1. In2NSb (P-4m2): vdW-DF-C09 volume per atom 24.3 Å³ per atom
2. Mo6SbS8 (R-3): DFT (PBEsol) (remark: doubtful) density of states N(E) averaged over approximately E_F ± 0.4 eV 0.387 states/eV per atom
3. hexagonal cesium calcium tribromide (CsCaBr3) (No. 194): DFT (PBEsol) volume per atom 36.3 Å³ per atom
4. CaBe2Ge2-type Pt2SrAs2, (001) biaxial strain, ε = +1.5%: DFT (PBEsol) length of lattice vector a 4.499 Å, unit-cell edge length c 9.794 Å, volumetric mass density 10.52 g/cc, avg. NN distance r_NN 2.677 Å, shortest As–X distance (X in the first shell) 2.479 Å, maximum first-shell bond length around arsenic 2.575 Å
5. Pb2SnTi3O9 (P-3m1): SevenNet-0 (machine-learned potential) lowest optical-branch frequency at the BZ center (negative for an imaginary mode) -202.5 cm^-1
6. Ba2CrSO6 (I4/mmm): PBE+U highest spin magnetic moment among all atomic sites 3.710 Bohr magnetons
7. monoclinic Al2PAs (No. 8): HSE06@PBE computed bandgap energy 2.16 eV
8. CoPtNi2Si4 (Pm), -2% uniaxial strain along [001]: optB88-vdW density of states N(E) averaged over approximately E_F ± 0.2 eV 0.279 states/eV per atom
9. Ca2Cu6P5 (I4/mmm), +1% biaxial strain in the (001) plane: DFT (PBE) volume per atom 15.4 Å³ per atom
10. trigonal MoNbS3Se (No. 156), pressure: 1.5 GPa: PBE+D3(BJ) dilatation ΔV/V -2.655 %
11. orthorhombic Ti4CN3 (No. 65), (001) biaxial strain, ε = +1%: DFT-LDA volume per atom 9.3 Å³ per atom
12. WZ gallium monoarsenide: GFN1-xTB (tight binding) VRH shear modulus G 28.91 GPa, E_VRH 73.67 GPa, C11 96.61 GPa, C12 36.65 GPa, C13 26.47 GPa, C33 117.3 GPa [measured: GaAs (F-43m): shear modulus 46.6 GPa; GaAs (zincblende, F-43m): Young's modulus 120.4 GPa (isotropic polycrystal average)]